Computed values

According to r2SCAN, HfNbCSn (space group P-6m2) has an electron-phonon resistivity at 300 K of 40.5 μΩ cm.

According to PBEsol, TiP-type HfP has an electron-phonon resistivity at 300 K of 23.5 μΩ cm.

According to PBEsol, intermetallic RhAl3 (space group Pm-3n) has an electron-phonon resistivity at 300 K of 20.5 μΩ cm.

According to r2SCAN, intermetallic BaPt2In (space group R-3m) has an electron-phonon resistivity at 300 K of 17.9 μΩ cm.

At the PBEsol level, intermetallic Ca2ZnGa3Al4 (space group P-4m2) shows an electron-phonon resistivity at 300 K of 24.4 μΩ cm.

At the r2SCAN level, CaRuSn (space group P4/nmm) (remark: doubtful) shows an electron-phonon resistivity at 300 K of 41.4 μΩ cm.

At the PBEsol level, intermetallic Mg3Ga (space group Pm-3m) shows an electron-phonon resistivity at 300 K of 7.5 μΩ cm.

At the PBEsol level, RuRhGaGe (ruthenium rhodium gallium germanide) (space group F-43m) shows an electron-phonon resistivity at 300 K of 16.0 μΩ cm.

According to PBEsol, Mo4C3 (molybdenum carbide) (space group R3m) has an electron-phonon resistivity at 300 K of 44.6 μΩ cm.

According to r2SCAN, SrLuZn2Si2 (strontium lutetium zinc silicide) (space group P-3m1) (on the lattice of SrLaZn2Si2) has an electron-phonon resistivity at 300 K of 67.7 μΩ cm.

At the PBEsol level, In2AlP3 (indium aluminum phosphide) (space group P-3m1) (-3% biaxial strain in the (0001) plane) shows an electron-phonon resistivity at 300 K of 37.5 μΩ cm.

At the PBEsol level, NiAs-type TiAs (at 4 GPa) shows an electron-phonon resistivity at 300 K of 36.2 μΩ cm.

According to r2SCAN, Zr2VSi2 (space group P4/mbm) has an electron-phonon resistivity at 300 K of 21.6 μΩ cm.

According to PBEsol, Co2TiSi2 (cobalt titanium silicide) (space group I4/mmm) (on the lattice of Co2HfSi2) has an electron-phonon resistivity at 300 K of 20.8 μΩ cm.

According to r2SCAN, Hf2PdN (space group R3m) has an electron-phonon resistivity at 300 K of 64.6 μΩ cm.

According to r2SCAN, Zr6InSi (zirconium indium silicide) (space group Pm-3) (remark: doubtful) has an electron-phonon resistivity at 300 K of 114.8 μΩ cm.

According to r2SCAN, CoPt2Si6 (cobalt platinum silicide) (space group P-3m1) has an electron-phonon resistivity at 300 K of 13.7 μΩ cm.

At the r2SCAN level, Sc3Ru2In3 (space group P-62m) shows an electron-phonon resistivity at 300 K of 45.0 μΩ cm.

According to PBEsol, BaPt2B2C (space group I4/mmm) has an electron-phonon resistivity at 300 K of 15.4 μΩ cm.

At the r2SCAN level, intermetallic MgZnAl (space group Imma) shows an electron-phonon resistivity at 300 K of 9.1 μΩ cm.

According to PBEsol, HfVInC (space group P-3m1) has an electron-phonon resistivity at 300 K of 42.8 μΩ cm.

According to PBEsol, LuNi2B2C (space group I4/mmm) (+1.5% uniaxial strain along [001]) has an electron-phonon resistivity at 300 K of 39.7 μΩ cm. Experimentally, unstrained LuNi2B2C (I4/mmm) has a resistivity of 36 μΩ cm (single crystal, 300 K, dc transport).

According to r2SCAN, WNb3Si3Ge (space group Pm) (remark: doubtful: differences from other cells or methods may come from unequal k-meshes, smearings or other settings) has an electron-phonon resistivity at 300 K of 37.0 μΩ cm.

According to PBEsol, intermetallic RuPt (space group P-3m1) (on the lattice of RuNi) has an electron-phonon resistivity at 300 K of 10.4 μΩ cm.